[rev-vdW-DF2] cupric chloride (Pnnm, no. 58), (010) plane strained biaxially by -3%: D(E) averaged from about 0.2 eV below to about 0.2 eV above EF = 0.477 states/eV per atom, spin polarization near the Fermi level = -10.50 %, maximum local spin moment = 0.409 μB, E_strain = 8.739 meV atom⁻¹, mean in-plane stress σ∥ (positive = tensile) = -1.873 GPa; vs measured: CuCl2 (C2/m): ordered moment = 0.5 μB (for Cu, at 2 K, by neutron diffraction, on a powder)
[SCAN] RuNb2WC4 (ruthenium niobium tungsten carbide) (Pmm2, no. 25): theoretical energy band gap = 0.00 eV
[MACE-MPA-0 (machine-learned potential)] FeNiB (iron nickel boride) (Fmmm, no. 69), (100) plane strained biaxially by -1.5%: cell volume per atom = 8.8 Å3/atom
[PBE0@PBE] In2GaAl3N6 (indium gallium aluminum nitride) (Cm, no. 8), (001) plane strained biaxially by -3.6%: theoretical direct band gap = 3.407 eV
[DFT-PBE] Ca4GeBr4 (P-43m, no. 215): ΔEf = -1.48 eV per atom
[r2SCAN+D3(BJ)] orthorhombic tridymite (silicon dioxide) (C2221, no. 20), +4.5% strain applied along the [010] axis (remark: without LO-TO splitting): highest optical phonon frequency at Γ = 1257 1/cm; vs measured: unstrained SiO2 (rutile (stishovite), P42/mnm): highest zone-centre phonon = 967 cm⁻¹ (Raman scattering)
[DFT (LDA)] ordered Cd0.5Hg0.5Te (P3m1, no. 156), P3m1 configuration, 25% heteroatomic pairs: theoretical energy band gap = 0.00 eV
[DFT-HSE06] alpha-bismuth(I) iodide (C2/m, no. 12): theoretical energy band gap = 1.18 eV; vs measured: band gap = 0.17 eV (roughly, a direct gap, at 80 K, by angle-resolved photoemission, on a single crystal)
[DFT-r2SCAN] niobium monophosphide (Fm-3m, no. 225): cell volume per atom = 16.3 Å3/atom
[DFT-PBE] PbSnSe2 (lead tin selenide) (R-3m, no. 166): bulk modulus K = 47 GPa
[DFT-PBE] 4H-zinc(II) sulfide, (0001) plane strained biaxially by +3.6%: total (electronic + ionic) dielectric constant = 10.2; vs measured: unstrained ZnS (ZnS type): static permittivity = 8.3
[DFT-r2SCAN] Ga6P5As (Cm): unit-cell parameter a = 16.90 Å, cell parameter along the b axis = 3.880 Å, cell length c = 7.761 Å, ρ = 4.345 g/cm^3, mean NN distance = 2.365 Å, angle between the a and c axes of the conventional cell = 103.3 °
[DFT-r2SCAN] aluminium nitride, -0.8% strain applied along the [0001] axis: theoretical energy band gap = 4.93 eV; vs measured: unstrained AlN (wurtzite, P63mc): band gap = 6.2 eV (298 K)
[GFN1-xTB (tight binding)] In4P2AsSb (R3m, no. 160), (0001) plane strained biaxially by +1.6%: E_strain = 4.081 meV atom⁻¹, mean in-plane stress σ∥ (positive = tensile) = 1.407 GPa
[PET-OMAD-S+D3(BJ) (machine-learned potential)] antimony(III) sulfide (R-3m, no. 166): cell volume per atom = 22.3 Å3/atom; vs measured: Sb2S3 (Pnma): volume = 24.36 Å³/atom (diffraction)
[PET-OMAD-S+D3(BJ) (machine-learned potential)] MgCd2Te3 (magnesium cadmium telluride) (P63mc, no. 186): bulk modulus K = 42 GPa
[DFT-PBEsol] ordered Mg0.4Zn0.6O (Cm, no. 8): cell volume per atom = 11.9 Å3/atom
[DFT-r2SCAN] zirconium orthosilicate (Cm, no. 8): ΔEf = -3.25 eV per atom; vs measured: ZrSiO4 (zircon, I41/amd): formation enthalpy = -2033.4 kJ/mol (298 K)
[WC] Zr2HfNb2N5 (zirconium hafnium niobium nitride) (R3m, no. 160): cell volume per atom = 11.3 Å3/atom
[DFT-PBEsol] ilmenite-type MgGeO3 (R-3), at 6 GPa: relative change in volume ΔV/V0 = -3.127 %
[DFT-HSE06] ZnCdAl4O8 (zinc cadmium aluminum oxide) (F-43m, no. 216): theoretical direct band gap = 5.040 eV
[HSE06@PBE] Ge2SnN4 (P21/m, no. 11): theoretical direct band gap = 2.522 eV
[DFT (LDA)] Fe9CoPd2 intermetallic (P4/mmm, no. 123), (001) plane strained biaxially by +0.75%: net magnetization = 2.13 μB/atom
[DFT-PBE] Zr3TiO6Se2 (Pm, no. 6) (remark: doubtful): electron effective mass m* = 3.19 m_e